Simulation summary

When K2S5Sc4 (No. 164) is calculated with r²SCAN+rVV10, the formation energy is -1.89 eV per atom.
When Al7Co2Mn2 (No. 12) is calculated with DFT-r2SCAN, the calculated density is 4.61 g/cm³, the ΔE vs. competing phases is 78 meV/atom, the cohesive energy (E_coh) is 4.03 eV per atom and the density of states at the Fermi level is 0.25 per eV per atom.
When AuCu3-type uranium trialuminide is calculated with DFT-r2SCAN, the formation energy is -0.28 eV per atom. Measurements on UAl3 (Pm-3m) find a formation enthalpy of -114.3 kJ/mol.
We ran DFT-r2SCAN on Th2CmO6 (Immm) and found that its max. atomic moment is 5.88 μB, its net magnetization is 0.00 T and its magnetic energy difference ΔE = E_other − EFM (lowest-energy other order) is -14 meV per magnetic atom.
We ran DFT-HSE06 on Ga16TeO24F6 (P-3) and found that its computed smallest valence-to-conduction band separation at the same k-point is 4.00 eV and its computed band gap in the presence of spin-orbit coupling is 3.88 eV.
When ScAl7O12 (Pc) is calculated with DFT-r2SCAN, the G is 140 GPa and the Young's modulus of elasticity is 351 GPa.
We ran HSE06, with the vacuum from r²SCAN+rVV10 on the (001) surface of Nb2SeS5 (P-1) (against: TiO2) and found that its IP_HSE06 is 5.34 eV and its electron affinity χ calculated with HSE06 is 4.27 eV.
When MgZnTaN3 (Cc) is calculated with a hybrid's calculation of manganese's light (HSE06 ΔSCF on r²SCAN+U's structure, scaled to measurement), the Mn²⁺ emission energy is 1.46 eV.
When CsS2Se3Ta2TeW (No. 1) is calculated with DFT-r2SCAN, the calculated density is 6.50 g/cm³, the ΔE vs. competing phases is 13 meV/atom, the cohesive energy (E_coh) is 5.04 eV per atom and the density of states at the Fermi level is 0.37 per eV per atom.
When InLi3O3 (No. 148) is calculated with r²SCAN+rVV10, the computed band-gap energy is 3.81 eV.
When the (102) surface of SrIrZn (Cmcm) is calculated with DFT-r2SCAN, the E_vac − EF is 2.55 eV.
When As2KSi10TaTi5 (No. 44) is calculated with DFT-r2SCAN, the G is 61 GPa and the Young's modulus of elasticity is 153 GPa.